Simulation summary

Formula & Symmetry & System & measured & Theory & Remark & Highest-frequency Γ mode without LO–TO splitting [1/cm] \\
\hline
CO2 & Cmce & 2 GPa & CO2 (alpha-CO2 (cubic), Pa-3): highest zone-centre phonon 2344 cm⁻¹ (film, 65 K, infrared transmission spectroscopy) & r²SCAN+rVV10 & without LO-TO splitting & 2397 \\
MgCdSeTe & R3m & - & - & PET-MAD-S 1.6 (machine-learned potential) & without LO-TO splitting & 259 \\
NiAgF4 & Cmmm & - & - & HSE & without LO-TO splitting & 460 \\
Ca3MgO & Pm-3m & - & - & MACE-MPA-0 (machine-learned potential) & without LO-TO splitting & 220 \\
LiHf2Cl6 & P-31m & - & - & DFT-LDA & without LO-TO splitting & 321 \\
WPt6Ti5 & Cmmm & - & - & GGA-PBEsol & without LO-TO splitting & 294 \\
Mg2Mn4Se4TeS & Cm & - & - & PET-OMat-S (machine-learned potential) & without LO-TO splitting & 306 \\
ZnTa4In5 & P4/mmm & - & - & MACE-MPA-0 (machine-learned potential) & without LO-TO splitting & 145 \\
Mg3Pt2Cd2 & R-3m & - & - & HSE & without LO-TO splitting & 308 \\
Ga4NAsSb2 & P3m1 & - & - & PET-OMat-S (machine-learned potential) & without LO-TO splitting & 535 \\
Ac2HfN2Se2 & I4/mmm & - & - & SevenNet-0 (machine-learned potential) & without LO-TO splitting & 440 \\
K2UO4 & Cmmm & - & - & MACE-MPA-0 (machine-learned potential) & without LO-TO splitting & 659 \\
Co5RuAl6 & Cmmm & - & - & GGA-PBEsol & without LO-TO splitting & 424 \\
Sc4Po3Te & Pm-3m & - & - & GGA-PBEsol & without LO-TO splitting & 197 \\
BePb3S4 & P-43m & - & - & GGA-PBEsol & without LO-TO splitting & 377 \\
AlGaN2 & P3m1 & +2.4% uniaxial strain along [0001] & - & GGA-PBEsol & without LO-TO splitting & 676 \\
Ba2SeH2 & I4/mmm & - & - & GGA-PBEsol & without LO-TO splitting & 858 \\
Ti2Fe2Rh2GaAl & P-4m2 & - & - & PET-OMat-S+D3(BJ) (machine-learned potential) & without LO-TO splitting & 410 \\
Ti5Ga2 & C2/m & - & - & PET-OMat-S (machine-learned potential) & without LO-TO splitting & 274 \\
ZrGeO4 & C2/m & - & ZrGeO4 (I41/a): highest zone-centre phonon 802 cm⁻¹ (powder, Raman spectroscopy) & SevenNet-0+D3(BJ) (machine-learned potential) & without LO-TO splitting & 892 \\
Cr3Si & Fm-3m & - & - & DFT-LDA & without LO-TO splitting & 400 \\
Mn3Al2Ge & Cmmm & - & - & GGA-PBEsol & without LO-TO splitting & 368 \\
C18H14N2O2Te2 & P21/c & - & - & rVV10 & without LO-TO splitting & 3118 \\
Ba2AlNbO6 & Fm-3m & - & - & SevenNet-l3i5+D3(BJ) (machine-learned potential) & without LO-TO splitting & 750 \\